| Crystal | Space group | System | Method | Atomic volume [Å^3/atom] | observed |
|---|---|---|---|---|---|
| VNi₃Si₂ | No. 187 | - | GGA-PBEsol | 11.4 | - |
| La₃Al₁₅Si₅O₃₇ | No. 9 | - | HSE | 10.2 | - |
| Ba₂VO₃H | No. 71 | under 12 GPa | PET-OMat-S (machine-learned potential) | 14.1 | - |
| InAlNAs | No. 160 | - | r²SCAN | 18.6 | - |
| HfTiNbGa | No. 99 | - | r²SCAN | 17.9 | - |
| C₄Cl₆Ge₂O₄Ru | No. 14 | - | r²SCAN+D3(BJ) | 21.7 | volume = 22.58 Å³/atom (diffraction) |
| CrFe₅Ga₂ | No. 139 | - | PET-OMat-S (machine-learned potential) | 11.4 | - |
| Sr3Fe2O4I2 | I4/mmm | - | r²SCAN | 20.1 | - |
| TaW3S7Te | P3m1 | - | optB86b-vdW | 19.1 | - |
| C3H9Br2IS | C2/c | at 2 GPa | GGA-PBEsol | 12.7 | C3H9Br2IS (C2/c) at ambient pressure: volume = 15.46 Å³/atom (293 K, diffraction) |
| Ti5TaSb2 | P-4m2 | +2% uniaxial strain along [001] | MACE-MPA-0 (machine-learned potential) | 17.8 | - |
| ordered Zr₀.₇₅Ti₀.₂₅Se₂ | No. 71 | - | PET-OMat-S (machine-learned potential) | 26.0 | - |